Calculated properties

formula	symmetry	case	measured	theory	remark	result
ordered In0.5Ga0.5As0.5Sb0.5	R3m, No. 160	-	-	PBE	-	E_f -0.1 eV/atom
NbIrCoNi	Pmmm	-	-	PET-OMat-S (machine-learned potential)	-	E_f -0.3 eV/atom
NbTa5C6	P-3m1	-	-	PET-OMAD-S (machine-learned potential)	-	elastic stiffness coefficient c44 203.6 GPa; Poisson's ratio (Voigt–Reuss–Hill average) 0.285; longitudinal sound speed in the polycrystalline material 6.103 km s⁻¹; polycrystalline transverse sound velocity 3.346 km s⁻¹; θD from the mean sound velocity 500.0 K
Co6FePt7	P4/mmm, No. 123	-1% biaxial strain in the (001) plane	-	PBE	-	lattice constant a 2.673 Å; lattice constant c 26.42 Å; mass per unit volume 15.61 g/cm3; average nearest-neighbor distance 2.667 Å; shortest Fe–X distance (X in the first shell) 2.673 Å; longest center-to-vertex distance in the Fe coordination polyhedron 2.699 Å
BaAl2HfO6	R32	on the lattice of BaAl2TiO6	-	r²SCAN	-	average nearest-neighbor distance 1.987 Å; avg. NN distance at the Hf site (3 neighbors) 2.040 Å
NaBi	P4/mmm	-	band gap = 0 eV (L1_0, a metal, no gap)	r²SCAN	-	calculated VBM–CBM gap 0.0 eV
ordered Mg0.25Zn0.75O	I-42m, No. 121	-	-	PBE+D4	-	harmonic average of the effective mass of holes over crystal directions 0.613 m_e
BGaNSb	R3m, No. 160	-	-	r2SCAN+rVV10	-	density of electronic states g(E) within roughly 0.2 eV on either side of the Fermi level 0.200 states/eV per atom
Li2AuSb	F-43m	-	-	PBEsol	-	density of electronic states g(E) within roughly 0.2 eV on either side of the Fermi level 0.080 states/eV per atom
Br8PTa	P2/m, No. 10	-	-	PET-OMat-S+D3(BJ) (machine-learned potential)	-	bulk modulus K 16 GPa
BaFe2O6Pb	P4/mmm, No. 123	-2.4% biaxial strain in the (001) plane, other dimensions held	-	PBEsol	-	average nearest-neighbor distance 2.050 Å; shortest Ba–X distance (X in the first shell) 2.668 Å; longest center-to-vertex distance in the Ba coordination polyhedron 2.727 Å
spinel ZnGa2O4	Fd-3m	-	-	PBEsol	-	E_f -1.9 eV/atom
InVO4 (indium vanadate)	Cmmm, No. 65	-	InVO4 (Cmcm): volume = 13.53 Å³/atom (diffraction)	vdW-DF-C09	-	mean atomic volume 11 Å^3/atom
MnCo2Ni	Pmma	+1% uniaxial strain along [010]	-	MEAM (force field)	-	mean atomic volume 11 Å^3/atom
AlBGaN3	P63mc, No. 186	-	-	r2SCAN+D3(BJ)	-	effective mass of electrons 0.33 m_e
PbTe2Zn	R-3m, No. 166	-	-	SCAN	-	density of electronic states g(E) within roughly 0.2 eV on either side of the Fermi level 0.167 states/eV per atom; mean Fermi velocity ⟨vF⟩ 6.259 10⁵ m/s
Fe3SSe2	P-6m2	-	-	PBE	-	lattice constant a 3.713 Å; lattice constant c 15.29 Å; mass per unit volume 6.504 g/cm3; average nearest-neighbor distance 2.428 Å; shortest S–X distance (X in the first shell) 2.402 Å; longest center-to-vertex distance in the S coordination polyhedron 2.483 Å
OsNi2Si	Fm-3m	on the lattice of MnNi2Si	-	PBEsol	-	minimum optical phonon frequency ω_min at the Γ point (imaginary modes negative) 193.1 1/cm
ordered FeHf0.5Ti0.5O3	R3, No. 146	-	-	PBE	-	density of electronic states g(E) within roughly 0.2 eV on either side of the Fermi level 0.493 states/eV per atom; spin polarization near the Fermi level -51.14 %; highest spin magnetic moment among all atomic sites 3.468 Bohr magnetons
Cd5Hg2SeTe6	Imm2, No. 44	+2% biaxial strain in the (001) plane	-	r²SCAN	-	mean atomic volume 35 Å^3/atom
AgO5SeV	Pbcm, No. 57	+0.75% biaxial strain in the (100) plane	-	PBEsol	-	longest center-to-vertex distance in the V coordination polyhedron 2.004 Å; (100) out-of-plane strain -1.196 %
TiSe2	P42/nmc	at 8 GPa	-	PBEsol	-	minimum optical phonon frequency ω_min at the Γ point (imaginary modes negative) -73.29 1/cm
ordered PbS0.25Se0.25Te0.5	P2/m, No. 10	-	-	optB88-vdW	doubtful	harmonic average of the effective mass of holes over crystal directions 0.137 m_e
SiZrCrN3	P3m1	-	-	AM05	-	magnetic moment per atom 0.0 μB/atom